DFT results

Nb2ZrSeTe5 [P3m1], +2.4% biaxial strain in the (0001) plane, other dimensions held by r2SCAN+D3(BJ) => average nearest-neighbour interatomic distance 2.806 Å, minimum first-shell coordination distance d_min of Nb 2.650 Å, longest center-to-vertex distance in the Nb coordination polyhedron 2.842 Å
Sr₂Ca₂Sb₂Te [I4/mmm] by PBEsol => formation energy -0.94 eV per atom
La₂YIn₃S₆ [C2/m], +2.25% (010) biaxial strain, out-of-plane dimension fixed by HSE06 => calculated E_gap 2.08 eV
Ru₂B₃ [P6₃/mmc], (112̄0)-plane biaxial strain: -1% by r2SCAN => volume 9.3 Å³/atom [measured: unstrained Ru2B3 (P63/mmc): volume = 9.36 Å³/atom (diffraction)]